Simulation summary

[LDA] vacancy-ordered double perovskite rubidium hexachlorostannate: V/N = 25.9 Å3/atom; vs measured: volume = 28.94 Å³/atom (diffraction)
[PET-MAD-S 1.6 (machine-learned potential)] SrAg in R-3m: V/N = 37.2 Å3/atom; vs measured: SrAg (Pnma): volume = 31.59 Å³/atom (diffraction)
[r²SCAN+D4+SOC] tetragonal AgCu2PSe4 in #121: V/N = 21.4 Å3/atom
[GGA-PBEsol] monoclinic MgZnHf4In6 in #12: V/N = 20.4 Å3/atom
[HSE06] cubic Nb6PdGa in #200: V/N = 17.1 Å3/atom
[HSE06] cubic RhSn2 in #225: V/N = 21.0 Å3/atom; vs measured: RhSn2 (I4/mcm): volume = 19.37 Å³/atom (diffraction)
[GGA-PBEsol] W2CuCS2 in P3m1: V/N = 14.0 Å3/atom
[MS-B86bl] tetragonal Ir2ZnAl in #139: V/N = 13.4 Å3/atom
[GGA-PBEsol] cubic LiLuNiSn in #216, -2% biaxial strain in the (001) plane: V/N = 15.8 Å3/atom
[GGA-PBEsol] monoclinic ZnSeF in #5, +2.4% biaxial strain in the (001) plane: V/N = 21.6 Å3/atom
[vdW-DF2] cubic Tl3VS4 (thallium vanadium sulfide) in #217: V/N = 30.5 Å3/atom; vs measured: volume = 26.41 Å³/atom (diffraction)
[GGA-PBEsol] Ti2Cr in Cmcm: V/N = 14.6 Å3/atom
[r²SCAN] monoclinic AgCuGa2S2Te2 in #5: V/N = 24.2 Å3/atom
[r²SCANh+SOC] MgMoO4 in P21/c: V/N = 26.5 Å3/atom; vs measured: MgMoO4 (C2/m): volume = 13.23 Å³/atom (293 K, diffraction)
[PET-OMAD-S (machine-learned potential)] tetragonal Ga5N4As in #119: V/N = 13.2 Å3/atom
[MACE-MPA-0 (machine-learned potential)] tetragonal Cd2SnSiSb4 in #121: V/N = 33.9 Å3/atom